Computed values

non-SCC DFTB+LJ (tight binding) predicts that an atomically thin sheet of molybdenum(IV) sulfide (-2.4% biaxial strain in its plane) has a m$_h$* (harmonic average over directions) of 0.924 m_e, an E$_{strain}$ of 23.03 meV atom⁻¹ and a mean in-plane stress (σ$_{xx}$ + σ$_{yy}$)/2 (negative in compression) of -5.137 N/m.
LDA predicts that InGaAsSb [Pmm2, No. 25] (+1.2% uniaxial strain along [100]) has a V/N of 28.2 Å³ per atom.
HSEsol gives an atomically thin sheet of Sn$_3$V$_2$O$_8$ (+1.2% biaxial strain in its plane) a CBM depth below vacuum of 3.19 eV.
AM05 gives zincblende silicon carbide (remark: without LO-TO splitting) an ω$_{max}$(Γ) of 788 1/cm. Experiment gives it a highest zone-centre phonon of 797.5 cm⁻¹ (3C (zinc blende), 292 K, FTIR reflectance).
PBE+D3(BJ) gives HfMoS$_4$ [P-6m2, No. 187] a K$_0$ of 52 GPa.
HSE06@PBE predicts that orthorhombic lanthanum tantalate has a calculated band gap E$_g$ of 5.24 eV.
PBEsol gives an atomically thin sheet of BiSbTe$_3$ (-0.75% biaxial strain in its plane) an E$_{strain}$ of 0.868 meV atom⁻¹ and a mean in-plane stress (σ$_{xx}$ + σ$_{yy}$)/2 (negative in compression) of -0.572 N/m.
PBE predicts that ScZn3C2 [P6/mmm] has a formation energy of 0.69 eV per atom.
r2SCAN predicts that SnSi$_5$ [Imm2, No. 44] (remark: doubtful: it includes the strain energy of another functional's geometry) has a formation energy of 0.08 eV per atom.
WC predicts that löllingite-type ruthenium diarsenide (+1.5% uniaxial strain along [010], other dimensions held) (remark: without LO-TO splitting) has an ω$_{max}$(Γ) of 292 1/cm.
PBE gives In$_2$PSb [R3m, No. 160] a lattice parameter a of 4.445 Å, a unit cell dimension c of 21.89 Å, a crystal density of 5.086 g/cm3, a mean nearest-neighbour (NN) spacing of 2.656 Å, a min. P–1NN distance of 2.578 Å and a maximum first-shell P–neighbour separation r$_{max}$ of 2.675 Å.
PBE predicts that MnTe [P63/mmc] has a V/N of 24.2 Å³ per atom. When MnTe (Fm-3m) is measured, the volume is 26.73 Å³/atom (diffraction).
revTPSS gives TiNbVN$_3$ [C2, No. 5] a calculated band gap E$_g$ of 0.00 eV.
LDA (VWN) gives an atomically thin sheet of CaSnSe$_2$Te an electronic density of states near the Fermi level (within about 0.2 eV) of 0.801 states/eV per atom.
PBE gives MgCd7O8 [P3m1] a V/N of 16.5 Å³ per atom.
PBEsol gives CoPd [P-6m2, No. 187] (+0.75% uniaxial strain along [0001]) a magnetic moment of 1.12 μ_B/atom. As measured, unstrained CoPd (phase not stated) has a saturation moment per atom of 1.16 μB.
PBEsol gives TaNbAsP [Imm2, No. 44] (+0.8% uniaxial strain along [010]) an electronic density of states near the Fermi level (within about 0.2 eV) of 0.149 states/eV per atom, an E$_{strain}$ of 0.662 meV atom⁻¹ and a σ$_{uniaxial}$ (tensile > 0) of 1.689 GPa.
PBEsol gives MoPt [P-6m2, No. 187] (-3% biaxial strain in the (0001) plane) (remark: doubtful: differences from other cells or methods may come from unequal k-meshes, smearings or other settings) a frequency of the lowest Γ-point optical mode (negative values denote imaginary frequencies) of 146.5 1/cm.
LDA predicts that In$_2$GaAlO$_6$ [P-6m2, No. 187] (-4.5% biaxial strain in the (0001) plane) has a V/N of 10.5 Å³ per atom.
PBE predicts that In$_3$B$_2$PSb$_4$ [R3m, No. 160] has an electronic density of states near the Fermi level (within about 0.2 eV) of 0.143 states/eV per atom.
PBEsol predicts that Ba2HfO6Ru [Fm-3m, No. 225] (uniaxial strain ∥ [001]: +1.5%) has an electronic density of states near the Fermi level (within about 0.2 eV) of 0.279 states/eV per atom, a spin polarization ratio near the Fermi energy of -92.31 %, a maximum site-projected spin moment of 1.360 Bohr magnetons, an E$_{strain}$ of 2.751 meV atom⁻¹ and a σ$_{uniaxial}$ (tensile > 0) of 4.498 GPa.
PBE predicts that technetium dioxide [I4$_1$/amd, No. 141] has a formation energy of -1.16 eV per atom. Experiment gives TcO2 (P21/c) a formation enthalpy of -433.3 kJ/mol (298 K).
AM05 predicts that Sn$_2$HfTiO$_6$ [Fm-3m, No. 225] has a calculated smallest valence-to-conduction band gap at the same k-point of 1.762 eV.
AM05 predicts that Pt$_3$PdGeSi$_3$ [Pm, No. 6] has an electronic density of states near the Fermi level (within about 0.2 eV) of 0.251 states/eV per atom.
HSE06 gives a sheet of GaTe a CBM depth below vacuum of 3.61 eV.
PBEsol predicts that CdZnS2 [P3m1] (-3.6% uniaxial strain along [0001], other dimensions held) has an E$_{strain}$ of 12.24 meV atom⁻¹ and a σ$_{uniaxial}$ (tensile > 0) of -4.747 GPa.
revTPSS gives Os$_4$Hg$_3$Si$_3$ [C2/m, No. 12] an electronic density of states near the Fermi level (within about 0.2 eV) of 0.596 states/eV per atom.
r2SCAN predicts that In2AlP2Sb [Imm2] has a frequency of the lowest Γ-point optical mode (negative values denote imaginary frequencies) of 55.19 1/cm.
MACE-MPA-0 (machine-learned potential) predicts that K$_3$TaNb$_2$O$_9$ [Cmmm, No. 65] (+0.8% biaxial strain in the (001) plane) has a V/N of 13.4 Å³ per atom.
PBEsol gives Co$_3$Sn$_3$Si [Cm, No. 8] (+1% biaxial strain in the (001) plane) a V/N of 16.4 Å³ per atom.
PBEsol predicts that CdMnPI [Cm, No. 8] (+1% biaxial strain in the (001) plane) has an electronic density of states near the Fermi level (within about 0.4 eV) of 0.414 states/eV per atom, a maximum site-projected spin moment of 3.170 Bohr magnetons, an E$_{strain}$ of 0.581 meV atom⁻¹ and a half-trace of the in-plane stress tensor (compression negative) of 0.382 GPa.
HSE06@PBE predicts that Li2PdP2O7 [Imma] has a calculated smallest valence-to-conduction band gap at the same k-point of 2.666 eV.